- BiSbS2F2 (space group Pmn2_1): r²SCAN+D3(BJ)-ATM+SOC (remark: doubtful: the cell and its end members may not have kept one structure) energy of mixing ΔE_mix (reference states: BiSF and SbSF, both in space group Pnma) 5.397 meV atom⁻¹
- CaCoPtO6 (space group P312), on the lattice of CaIrPtO6: PBEsol+SOC density of states within about 0.2 eV of the Fermi energy 0.581 states/eV per atom, highest spin magnetic moment among all atomic sites 0.993 Bohr magnetons, largest absolute orbital contribution to an atom's magnetic moment 0.110 Bohr magnetons
- NiB (space group I41/amd): DFT-PBEsol phonon-limited basal-plane resistivity at 300 K 27.43 micro-ohm cm, phonon resistivity ρph parallel to c at T = 300 K 41.97 micro-ohm cm, dimensionless electron–phonon coupling λel-ph 0.473, 300 K electron mean free path 3.874 nm [lab value: NiB (Cmcm): resistivity 50 μΩ cm (295 K), resistivity 50 μΩ cm (298 K)]
- MgAg2SnTe4 (space group I-4), -2.4% uniaxial strain along [100]: DFT-r2SCAN (remark: without LO-TO splitting) ω_max(Γ) 249 cm⁻¹
- LuAl2Si2 (space group P-3m1), -0.8% biaxial strain in the (0001) plane: DFT-r2SCAN lattice parameter a 4.130 angstrom, lattice constant c 6.436 angstrom, mass density 4.980 g/cm3, average nearest-neighbor distance ⟨dNN⟩ 2.555 angstrom, distance from silicon to the closest atom in its first coordination shell 2.472 angstrom, longest Si–neighbour distance in the first coordination sphere 2.521 angstrom
- RuAl (space group R-3m): DFT-PBEsol density of states within about 0.4 eV of the Fermi energy 0.774 states/eV per atom, Hill-averaged shear modulus GH 115.2 GPa, Hill Young's modulus EH 294.4 GPa, elastic constant C11 387.6 GPa, elastic constant C12 145.3 GPa, elastic constant C13 129.9 GPa [lab value: RuAl (Pm-3m): shear modulus 106 GPa (polycrystal, experimental column of Table 8), Young's modulus 271 GPa (polycrystal, experimental column of Table 8)]
- Ca2La2Ag2SeS5 (space group Cm): WC direction-averaged hole mass mh (harmonic mean) 0.444 m_0
- Ba2Ag5BiSe2S4 (space group C2/m): DFT-r2SCAN direction-averaged hole mass mh (harmonic mean) 1.002 m_0, maximum phonon frequency at Γ (simulation cell) 301.6 cm⁻¹, energy of mixing ΔE_mix (reference states: Ba2Ag5BiS6 and Ba2Ag5BiSe6, both in space group C2/m) 3.911 meV atom⁻¹